Formula; Space group; Theory; Calculated bandgap [eV]; expt.
InGaS₃; R3m; DFT-HSE06; 1.96; InGaS3 (P61): band gap = 2.73 eV (imaging spectroscopic ellipsometry)